r2SCAN meta-GGA run on monoclinic intermetallic Ir3Cu (space group C2/m, #12) finished: Cu quadrupolar asymmetry parameter ηQ = 0.01
r2SCAN+SOC run on cubic Zn2Ti3O8, conduction electrons finished: S (900 K, doping 1e+21 cm⁻³) = -89 μV/K
r2SCAN+SOC run on rhombohedral intermetallic LaTi2Fe9 (space group R-3m, #166) finished: La orbital magnetic moment (spin quantization axis along c) = -0.007 Bohr magnetons, Ti orbital magnetic moment (spin quantization axis along c) = -0.021 Bohr magnetons, m_orb(La) for M ∥ a = -0.012 Bohr magnetons
r2SCAN+rVV10 run on Cu(111)/LaScO3(010) (remark: this method failed a lab check: a work of adhesion's change between two substrates) finished: W_sep = 0.74 J/m^2, interfacial work of adhesion (bounded above by 2γ of the metal) = 0.74 J/m^2, angle of contact = 127 degrees
r2SCAN meta-GGA run on orthorhombic ordered Mg1.5Zn4.5Au (space group Immm, #71), Mössbauer hyperfine parameters of 197Au finished: quadrupolar splitting for Au = 1.86 mm/s, gold electric field gradient (Vzz) = 17.2 ×10²¹ V/m², Au quadrupolar asymmetry parameter ηQ = 0.36
G0W0 from PBE run on orthorhombic praseodymium lutetium selenide PrLuSe3 (space group Cmcm, #63), lattice parameters and atomic positions from r2SCAN+rVV10 (remark: 4f levels left out) finished: computed E_gap = 1.3 eV [experiment: band gap = 1.56 eV (powder, diffuse reflectance)]
r2SCAN meta-GGA run on amorphous Ti0.8Hf0.2O2 on GaN (remark: a learned potential made the glass) finished: insulator density = 4.379 g/cm³, ε∞ of the gate dielectric = 4.513
r2SCAN meta-GGA run on orthorhombic intermetallic Hf2IrPt5 (space group Pbam, #55) finished: iridium electric field gradient (Vzz) = -5.12 ×10²¹ V/m², Ir quadrupolar asymmetry parameter ηQ = 0.44
r2SCAN meta-GGA run on orthorhombic intermetallic HfCrFe (space group Imma, #74) finished: Curie–Weiss temperature = -423 K
r2SCAN meta-GGA run on ZnxNi1−xO (x = 0.625) (space group P63mc, #186), random solid solution finished: total spin moment per atom = 0.00 Bohr magnetons per atom
r2SCAN meta-GGA run on tetragonal calcium lanthanum platinum germanide CaLa2Pt4Ge3 (space group P-4m2, #115) finished: K/μ = 7.07, transverse acoustic velocity = 1.19 km s⁻¹, average acoustic velocity = 1.36 km s⁻¹, θ_Debye = 147 K
r2SCAN with HSE06 band edges run on Mg5Ga2 contact on 3C-SiC(001) (remark: this method failed its lab check) finished: φBn = 0.78 eV, φBp = 1.44 eV
r2SCAN+SOC run on orthorhombic tungsten manganese boride W3MnB4 (space group Pmm2, #25) finished: MAE density = 1.33 MJ/m³, MAE = 0.66 meV per magnetic atom, μ₀H_a = 8.6 T
r2SCAN meta-GGA run on tetragonal intermetallic CePd2Al2 (space group P4/nmm, #129) finished: spectral width of the hyperbolic regime = 0.00 eV
r2SCAN shifted to the HSE06 gap run on rhombohedral CaBi(BO3)2 (space group R-3, #148) finished: computed absorption edge offset above Eg = 0.29 eV, direct optical absorption onset E_onset at 10 μm⁻¹ = 1.28 eV, direct absorption coefficient at 589 nm = 1.5 per μm, maximum theoretical PV efficiency for a 0.5-micrometer-thick absorber (direct absorption only) = 8.9 %
r2SCAN meta-GGA run on tetragonal intermetallic Ta2PtAl (space group P4mm, #99) finished: platinum electric field gradient (Vzz) = 1.03 ×10²¹ V/m², Pt quadrupolar asymmetry parameter ηQ = 0.00
r2SCAN meta-GGA run on orthorhombic strontium yttrium gallium sulfide Sr2YGaS5 (space group Cmc21, #36) finished: u_rms(Sr) along a at 298 K = 0.087 Å, u_rms(Sr) along b at 298 K = 0.122 Å, 298 K rms displacement ⟨u_c²⟩^(1/2) of strontium atoms = 0.109 Å, u_rms(Y) along a at 298 K = 0.078 Å, u_rms(Y) along b at 298 K = 0.094 Å, 298 K rms displacement ⟨u_c²⟩^(1/2) of yttrium atoms = 0.095 Å
r2SCAN+rVV10 run on Cu(001)/AlPO4(10−12) finished: equilibrium interfacial distance d0 = 1.78 Å
r2SCAN meta-GGA run on hexagonal intermetallic Y3Mg3IrPt2 (space group P-62m, #189) finished: iridium electric field gradient (Vzz) = 5.77 ×10²¹ V/m², Ir quadrupolar asymmetry parameter ηQ = 0.00, abs(CQ) for Ir = 114 MHz, highest pure quadrupole resonance frequency of iridium = 56.9 MHz, platinum electric field gradient (Vzz) = 13.7 ×10²¹ V/m², Pt quadrupolar asymmetry parameter ηQ = 0.00
r2SCAN meta-GGA run on Y3Ir2PtZn3 (space group P-62m) finished: platinum electric field gradient (Vzz) = 3.22 ×10²¹ V/m², Pt quadrupolar asymmetry parameter ηQ = 0.00
r2SCAN meta-GGA run on orthorhombic Na2ZnSi2O6 (space group Fdd2, #43) (remark: signs depend on the cell's orientation) finished: nonlinear optical coefficient d33 = 0.19 pm/V, nonlinear optical coefficient d31 = -0.17 pm/V, nonlinear optical coefficient d32 = 0.05 pm/V
r2SCAN meta-GGA run on tetragonal intermetallic FeAuAl2 (space group P4/mmm, #123) finished: gold electric field gradient (Vzz) = 18.4 ×10²¹ V/m², Au quadrupolar asymmetry parameter ηQ = 0.00, abs(CQ) for Au = 243 MHz, highest pure quadrupole resonance frequency of gold = 121 MHz
r2SCAN with HSE06 band edges run on monoclinic ZrGe2O6 (space group C2/c, #15), Sb at the Ge position finished: ZPL position for electron capture by a center of charge 0 = 3.14 eV, relaxation energy E_rel (electron capture, initial charge 0) = 1.93 eV, average phonon energy for electron capture in charge state 0 = 54 meV, Huang–Rhys factor (lower bound) for electron capture in the 0 charge state = 35.8, classical ΔEb for nonradiative electron capture at charge 0 = 0.19 eV, emission maximum assuming radiative electron capture by a center of charge 0 = 1.20 eV
r2SCAN meta-GGA run on orthorhombic Sc2ZrNiIr2Al3 (space group Amm2, #38) finished: iridium electric field gradient (Vzz) = 32.2 ×10²¹ V/m², Ir quadrupolar asymmetry parameter ηQ = 0.30, abs(CQ) for Ir = 635 MHz, highest pure quadrupole resonance frequency of iridium = 322 MHz
r2SCAN+SOC run on tetragonal scandium rhodium aluminum boride Sc2Rh5AlB2 (space group P4/mbm, #127), mobile holes (h⁺) (remark: The undoped crystal's own electrons and holes change the coefficient by 10 μV/K or more up to 10²¹ per cm³ at 300 K, up to 10²¹ at 600 K and up to 10²¹ at 900 K, and the second set's often at heavier doping and lower temperature too. Those values hang on the overlap, and on giving electrons and holes the same relaxation time. r2SCAN can close a real gap) finished: S (900 K, doping 1e+18 cm⁻³) = 32 μV/K, S (900 K, doping 1e+19 cm⁻³) = 32 μV/K, S (900 K, doping 1e+20 cm⁻³) = 33 μV/K, S (900 K, doping 1e+21 cm⁻³) = 36 μV/K
r2SCAN+rVV10 with HSE06 band edges run on hexagonal Ta6O13(TeO3)2 (space group P63/m, #176), Ta on the Te site, in the growth regime where the defect forms most readily (remark: further charges may be stable) finished: defect formation energy E^f for a mid-gap Fermi level = 0.68 eV
r2SCAN meta-GGA run on tetragonal intermetallic Mn2RhIr (space group I4/mmm, #139), Mössbauer hyperfine parameters of 193Ir finished: quadrupolar splitting for Ir = 1.35 mm/s, iridium electric field gradient (Vzz) = 8.75 ×10²¹ V/m², Ir quadrupolar asymmetry parameter ηQ = 0.00
r2SCAN+SOC run on rhombohedral intermetallic Mn3Fe2 (space group R-3m, #166) finished: Fe orbital magnetic moment (spin quantization axis along c) = 0.052 Bohr magnetons, m_orb(Fe) for M ∥ a = 0.045 Bohr magnetons
r2SCAN with HSE06 band edges run on tetragonal zirconium oxide ZrO2 (space group P42/nmc, #137), Mn at the Zr position, in the growth regime where the defect forms most readily finished: defect formation energy E^f for a mid-gap Fermi level = 1.16 eV
r2SCAN+rVV10 shifted to the HSE06 gap run on triclinic KRuHCl6 (space group P-1, #2) finished: n(589 nm) = 1.83, direct absorption coefficient at 589 nm = 5.5 per μm
HSE06 hybrid DFT run on cubic ordered In0.75Al0.25As (space group P-43m, #215), vacancy on the As sublattice (remark: further charges may be stable) finished: (3+/+) CTL above the VBM = 0.09 eV, (3+/+) CTL below the CBM = 0.94 eV, (+/-) CTL above the VBM = 0.91 eV, (+/-) CTL below the CBM = 0.12 eV
r2SCAN+rVV10 with HSE06 band edges run on P6/mmm HfB2(0001) on P-3m1 BaMg2Bi2(0001) (remark: this method failed a lab check: a barrier's change between two metals on one substrate) finished: φBp = 0.55 eV